| Formula | Space group | Theory | Volume per atom [Å^3/atom] | experiment |
|---|---|---|---|---|
| LaDySi | Pnma | r2SCAN | 27.9 | - |
| SrThSc2Si2 | P4/nmm | r2SCAN | 25.5 | - |
| Cu2Be | I4/mmm | PBEsol | 10.1 | - |
| PbPtK2 | P6_3/mmc | r2SCAN+rVV10 | 28.8 | - |
| Ta2Sb | P4/nmm | r2SCAN+rVV10 | 20.9 | - |
| BaZnSbF | P4/nmm | r2SCAN+rVV10 | 23.7 | volume = 24.08 Å³/atom (293 K, diffraction) |
| MgN2H4 | I-42d | r2SCAN+rVV10 | 9.8 | MgN2H4 (I41/acd): volume = 9.67 Å³/atom (diffraction) |
| Ca2IrIn | Fm-3m | PBE | 23.4 | - |
| SnGeO3 | R-3 | HSE06+D3 | 14.2 | - |
| Pb2CsF5 | I4/mmm | r2SCAN | 19.4 | - |
| MgPdAuIn | P4/nmm | PBE | 18.1 | - |
| BePtCa | P2_1/c | r2SCAN+rVV10 | 18.0 | - |
| Pt2Ba2SiI2 | I4/mmm | r2SCAN+rVV10 | 30.9 | - |
| MgIrSi | Pnma | PBEsol | 15.3 | - |
| La8Ca3N9H2 | C2/m | r2SCAN+rVV10 | 17.8 | - |
| ThRhTe | P4/nmm | r2SCAN+rVV10 | 25.5 | - |
| Pt2CsP2 | I4/mmm | PBE | 25.2 | - |
| MgSb2F12 | R-3 | r2SCAN+rVV10 | 12.8 | - |
| AlKGe | P4/nmm | r2SCAN | 25.4 | - |
| AuS | C2/m | r2SCAN+rVV10 | 21.6 | - |
| SnZrCu2 | P6_3/mmc | r2SCAN | 16.8 | - |
| ThNiSn | Pnma | r2SCAN | 21.9 | ThNiSn (F-43m): volume = 23.31 Å³/atom (diffraction) |
| ZnHgO2 | P6_3/mmc | r2SCAN+rVV10 | 13.2 | - |
| Ga2BaSiTe6 | I422 | r2SCAN+rVV10 | 35.1 | - |
| Au2Ca | Imma | PBE | 23.0 | volume = 21.88 Å³/atom (diffraction) |
| Be4Ni2C | I4/mmm | r2SCAN | 8.2 | - |
| CoFeP4 | P2_1/c | r2SCAN | 12.8 | - |
| IrB2 | P6_3/mmc | r2SCAN+rVV10 | 9.4 | - |
| BiPdLi2 | F-43m | r2SCAN+rVV10 | 17.1 | - |
| Cu2KSi | P6_3/mmc | r2SCAN | 21.6 | - |
| tetragonal Nb4N3 | - | PBE | 12.0 | - |
| Bi2InMnHf2 | P4/mmm | r2SCAN | 25.4 | - |